Within PBE, I [I4/mmm, tetragonal] is found to have a V/N of 48.2 Å³/atom. When I (Cmce) is measured, the volume is 41.15 Å³/atom (100 K, diffraction).
Ir2BeSi [Fm-3m, cubic] was studied in r2SCAN, where its magnetic moment equals 0.00 μB per atom.
Sr2Ni3Te2O12 [C2, monoclinic] was studied in r2SCAN+U, where its magnetic moment equals 0.00 μB per atom.
Within HSE06, ThOF2 [Pnma, orthorhombic] is found to have a theoretical VBM–CBM gap of 6.93 eV.
Within r2SCAN+rVV10, Li6GeCN2 [Imm2, orthorhombic] is found to have a magnetic moment of 0.00 μB per atom.
Within r2SCAN, cubic SrMn7O12 is found to have a V/N of 10.1 Å³/atom.
Li3CrH2O2 [Cmmm, orthorhombic] was studied in r2SCAN, where its theoretical VBM–CBM gap equals 2.36 eV.
Within PBE, pyrite-type RhSe2 [Pa-3, cubic] is found to have a mass per unit volume of 7.70 g/cc, a signed distance to the hull of all other phases (positive above) of 40 meV atom⁻¹, a cohesive energy of 4.05 eV/atom and a DOS(EF) of 0.74 per eV per atom. Experimentally, it has a density of 8.03 g/cm³ (pyrite, powder, experimental density).
Within r2SCAN+U, Na2Fe3O6 [C2/m, monoclinic] is found to have a V/N of 11.5 Å³/atom.
Pb2LaSbO6 [R3, rhombohedral] was studied in HSE06, where its theoretical direct band gap equals 4.07 eV, its mass per unit volume equals 8.05 g/cc and its signed distance to the hull of all other phases (positive above) equals 78 meV atom⁻¹.
Pb2TcO4 [P42/mbc, tetragonal] was studied in r2SCAN, where its mass per unit volume equals 8.16 g/cc and its cohesive energy equals 4.77 eV/atom.
Within HSE06, vulcanite CuTe [Pmmn] is found to have a theoretical VBM–CBM gap of 0.00 eV.
BaGdMo2N5 [P4/mmm, tetragonal] was studied in r2SCAN, where its V/N equals 13.4 Å³/atom.
Within HSE06, MgMn5Te8 [P-3m1, trigonal] is found to have a theoretical VBM–CBM gap of 0.63 eV.
Within r2SCAN, NiPd3S4 [P42/m, tetragonal] is found to have a modulus of rigidity of 37 GPa and a tensile modulus of 101 GPa.
Within PBE, Ra2SrMoO6 [I4/m, tetragonal] (compare: mixture) is found to have a volume per atom (PBE) of 16.62 Å³/atom and a PBE formation energy of -2.562 eV/atom.